First-principles data

Within r²SCAN, the neutral Sn(Ge) defect (next to 4 Si) in SnGe5Si2 [P3m1] (32-atom host supercell) is found to have a mean outward shift of the defect site's first shell of neighbours of 0.113 Å and a largest shift of a host atom of 0.136 Å.

Within PBE, KNa2AuO2 [Pnnm] is found to have a volume of 18.9 Å³ per atom. In experiments on it, the volume is 18.71 Å³/atom (diffraction).